Computed values

crystal	space group	case	observed	functional	remark	result
Li4 N6 Si2 Sr3	C2/m	point defect Cu<sub>i</sub><sup>0</sup>, 45-atom supercell, referenced to the pure elements	-	TM	doubtful: it includes the strain energy of another functional's geometry	defect formation energy 4.25 eV
Ag3 Si1 Te4(010) surface	Pmn2<sub>1</sub>	7.6 Å thick film	-	DFT-r2SCAN	-	work function 5.38 eV
Ti-In-Bi compound Ti<sub>6</sub>InBi	Amm2	point defect V<sub>Bi</sub><sup>0</sup>, 32-atom supercell, referenced to the pure elements	-	mBEEF	doubtful: it includes the strain energy of another functional's geometry	defect formation energy 3.79 eV
Cd1 S5 Se1 Zn5	P2	-	-	DFT-PBEsol	-	energy of formation -0.76 eV per atom
V-Rh compound VRh<sub>2</sub>	Fmmm	-	-	DFT-HSE06	-	density of states within about 0.4 eV of the Fermi level 0.835 states/eV per atom
Y2MnSnO6	R3	neutral Sn vacancy, 40-atom cell, from the pure elements	-	DFT-HSE06	doubtful: it includes the strain energy of another functional's geometry	defect formation energy 4.52 eV
Fe1 Ge1 Ni2 O6	R3	point defect V<sub>Fe</sub><sup>0</sup>, 40-atom supercell	-	DFT-PBEsol	-	density of states within about 0.4 eV of the Fermi level 0.401 states/eV per atom; spin polarisation near the Fermi level -28.02 %; net spin moment of the cell 21.98 μB; largest spin moment on one atom 3.692 μB
rubidium iridium telluride RbIrTe<sub>2</sub>	R-3m	point defect Ru<sub>Ir</sub>, sublattice concentration 1/7	-	revPBE0	-	net spin moment of the cell 1 μB; largest spin moment on one atom 0.915 μB
magnesium scandium indium sulfide MgScInS<sub>4</sub>	Imma	point defect O<sub>S</sub> (next to 1 In, 1 Mg and 2 Sc), sublattice concentration 1/16	-	DFT-HSE06	doubtful: it includes the strain energy of another functional's geometry	substitution energy -1.17 eV
Mg-Y-Ag compound MgY<sub>2</sub>Ag	Fm-3m	point defect Ag<sub>i</sub><sup>0</sup>, 32-atom supercell, referenced to the pure elements	-	BEEF-vdW	doubtful: it includes the strain energy of another functional's geometry	defect formation energy 1.22 eV
Pd-Cu-In compound Pd<sub>4</sub>Cu<sub>3</sub>In<sub>2</sub>	C2/m	-	-	DFT-PBEsol	-	lowest optical phonon at the zone centre (negative if imaginary) 62.65 cm⁻¹
Ba2CaWO6	Fm-3m	(110) surface, 11.8 Å film	-	HISS+SOC	doubtful: it includes the strain energy of another functional's geometry	surface energy 1.04 J/m²
AgAlO2	P63/mmc	Mo substituting for Ag, 1 in 8	undoped AgAlO2 (Pna21): band gap 2.95 eV (powder)	mTASK	-	calculated widest gap near the Fermi level 0.662 eV; calculated gap between filled and empty levels 0.662 eV
dysprosium osmium silicide DyOs<sub>2</sub>Si<sub>2</sub>	I4/mmm	point defect Fe<sub>Os</sub>, 25% Fe doping	-	HISS	-	density of states within about 0.4 eV of the Fermi level 0.304 states/eV per atom; spin polarisation near the Fermi level 12.46 %; net spin moment of the cell 11.82 μB; largest spin moment on one atom 5.034 μB
Al6Ge5	R-3c	C substituting for Al, 8.33% C	-	optB88-vdW	-	calculated gap between filled and empty levels 0.000 eV
Ac4 Cu4 O4 S1 Se3	I4mm	-	-	DFT-HSE06	-	volume 19.2 Å³ per atom
sodium barium mercury antimonide NaBaHgSb	F-43m	point defect V<sub>Ba</sub><sup>0</sup>, 32-atom supercell, referenced to the pure elements	-	DFT-HSE06	doubtful: it includes the strain energy of another functional's geometry	defect formation energy 3.12 eV
ordered ZnS<sub>0.75</sub>Te<sub>0.25</sub>	Amm2	point defect Se<sub>Te</sub>, sublattice concentration 1/4	-	r²SCAN+D3(BJ)	-	substitution energy -1.03 eV
Mg2 S2 Se1 Zn1(110) surface	Cmc2<sub>1</sub>	12.0 Å thick film	-	r²SCAN+D3(BJ)-ATM+SOC	-	ionization potential 6.62 eV
magnesium thallium tin sulfide MgTl<sub>2</sub>SnS<sub>4</sub>	I-42m	point defect Ti<sub>Sn</sub>, sublattice concentration 1/4	-	PET-OMat-S (machine-learned potential)	-	substitution energy -2.34 eV
gold tin antimonide AuSnSb<sub>2</sub>	Cmmm	(100) slab, 11.8 Å thick film	-	DFT-HSE06	-	density of states within about 0.2 eV of the Fermi level 0.418 states/eV per atom
CsCuS	Cmcm	(100) surface, 7.9 Å film	-	DFT-PBEsol	-	ionization potential 2.68 eV
Au4In2SnSb	I4/mmm	(100) surface, 11.2 Å film	-	MACE-MPA-0 (machine-learned potential)	-	surface energy 0.32 J/m²
ordered BeS<sub>0.5</sub>Se<sub>0.5</sub>	P-4m2	point defect P<sub>S</sub>, sublattice concentration 1/16	-	DFT-PBEsol	-	substitution energy 2.97 eV